DFT results

Crystal  Space group  System  Theory  Result  observed
GaAl3O6  R3  -  PBE  theoretical minimum direct band gap 4.929 eV  GaAl3O6 (alloy, R-3c): band gap = 7.88 eV (film, XPS energy-loss onset)
LiMgCr₃O₇  P2₁/m  -  PBE+U  net magnetic moment μ 0.58 μB per atom  -
AuHO  Aem2  (100) in-plane biaxial strain of -2.4%  PBE+D3(BJ)  cell volume per atom 12.3 Å3/atom  -
Fe₂RuNi  R3̄m  fixed Fe₂CoNi cell  PBEsol  mean distance to the closest neighbouring atom 2.444 angstrom; mean distance between the ruthenium site and the 12 closest atoms 2.503 angstrom  -
gamma-Y2Si2O7  P21/c  -2.25% biaxial strain in the (001) plane, other dimensions held  HSE06@PBE  theoretical minimum direct band gap 7.097 eV  -
Sr2RuSnO6  I4/m  +4.5% uniaxial strain along [110]  PBEsol  electronic density of states near the Fermi level (within about 0.2 eV) 0.425 states/eV per atom; spin polarization P close to the Fermi level -99.31 %; maximum local spin moment 1.387 Bohr magnetons; E_strain 15.07 meV atom⁻¹; axial stress under uniaxial loading (tensile positive) 8.452 GPa  -
HfSnO₄  Cm  -  PBEsol+U  theoretical minimum direct band gap 2.724 eV  -
Cd2AsF  R3m  at 2 GPa  LDA (VWN)  theoretical bandgap 0.00 eV  -
LiNb₂O₅  Cmmm  -  PBEsol  frequency of the lowest Γ-point optical mode (negative values denote imaginary frequencies) -205.5 1/cm  -
K₃LaI₆  Fm3̄m  -  PBE+D3(BJ)  theoretical bandgap 3.18 eV  -
ScP₂  P6/mmm  -  PBE  ΔH_f -0.52 eV atom⁻¹  -
Ca₂In₂O₅  Pmm2  -  SevenNet-l3i5 (machine-learned potential)  K_0 84 GPa  -